At the DFT (r2SCAN) level, LaCoGeN (space group P4/nmm, tetragonal) shows a formation energy of -0.9 eV/atom.
According to DFT (r2SCAN), CdZnS2 (space group P-4m2, tetragonal) has a formation energy of -0.9 eV/atom.
According to HSE06+D3, LaHBr2 (space group P63/mmc) has a formation energy of -1.8 eV/atom.
According to optB86b-vdW, BiSb4Te7 (space group P-3m1, trigonal) has a formation energy of -0.1 eV/atom.
According to DFT (r2SCAN), Th2S3-type Ti2O3 (space group Pnma) has a formation energy of -3.2 eV/atom. When Ti2O3 (R-3c) is measured, the formation enthalpy is -1518 kJ/mol (298 K).
At the r2SCANh level, AgAlSnS4 (space group I-4, tetragonal) shows a formation energy of -0.7 eV/atom.
At the DFT (r2SCAN) level, CuAu-ordered CuInS2 (space group P-4m2) shows a formation energy of -0.6 eV/atom. When CuInS2 (I-42d) is measured, the formation enthalpy is -222 kJ/mol (give or take 0.034, from 902 to 1,110 K, by Knudsen-cell mass spectrometry).
According to DFT (r2SCAN), Tb(SH)S (space group P21/m, monoclinic) has a formation energy of -1.6 eV/atom.